Simulation summary

rhombohedral ordered HgS0.2Se0.8 (R3m, No. 160) (+1% strain applied along the [0001] axis) was studied in PBEsol, where its atomic volume equals 28.4 Å3/atom.
Within SevenNet-l3i5 (machine-learned potential), NdAlGe (I41md) (-1.2% biaxial strain in the (001) plane) is found to have an atomic volume of 22.2 Å3/atom.
Within PET-OMAD-S+D3(BJ) (machine-learned potential), rhombohedral BiLi6Sb (R-3m, No. 166) (-0.5% (0001) biaxial strain) is found to have an atomic volume of 16.1 Å3/atom.
Within LDA, Ga3AlAs4 (P-4m2) is found to have an atomic volume of 22.2 Å3/atom.
Within MACE-MPA-0 (machine-learned potential), monoclinic N8PbSi5 (Pm, No. 6) is found to have an atomic volume of 11.6 Å3/atom.
Within GFN1-xTB (tight binding), tetragonal CGe4Si5 (I-4m2, No. 119) (+2% (001) biaxial strain) is found to have an atomic volume of 20.5 Å3/atom.
monoclinic Co2O4PdPt (P2/m, No. 10) (+0.75% (010) biaxial strain) was studied in PBE, where its atomic volume equals 10.6 Å3/atom.
Within non-SCC DFTB (tight binding), α-quartz silicon(IV) oxide (-2% (0001) biaxial strain) is found to have an atomic volume of 11.8 Å3/atom. In the lab, unstrained SiO2 (P3221) shows a volume of 12.56 Å³/atom (298 K, diffraction).
tetragonal B2S2Te (I41md, No. 109) (at 1.5 GPa) was studied in PET-OMat-S (machine-learned potential), where its atomic volume equals 16.7 Å3/atom.
Within LDA, tetragonal N3Nb4 (-2.4% (001) biaxial strain) is found to have an atomic volume of 10.9 Å3/atom.
MgCu4Sn (F-43m) was studied in PBE, where its atomic volume equals 14.9 Å3/atom.
tetragonal N3Ti2Zr (I4/mmm, No. 139) (+2% (001) biaxial strain) was studied in PET-MAD-S 1.6 (machine-learned potential), where its atomic volume equals 10.9 Å3/atom.
Within PBE, tetragonal IrNb (P4/mmm, No. 123) is found to have an atomic volume of 16.0 Å3/atom. Measurements on it find a volume of 15.68 Å³/atom (diffraction).
hexagonal CdIn2O6Sn (P-6m2, No. 187) was studied in LDA, where its atomic volume equals 13.4 Å3/atom.
tetragonal ordered Zr0.5Ti0.5N (P4/mmm, No. 123) was studied in r2SCAN, where its atomic volume equals 11.0 Å3/atom.
Within PBEsol, LiHfZr2 (Pmm2) (at 6 GPa) is found to have an atomic volume of 19.4 Å3/atom.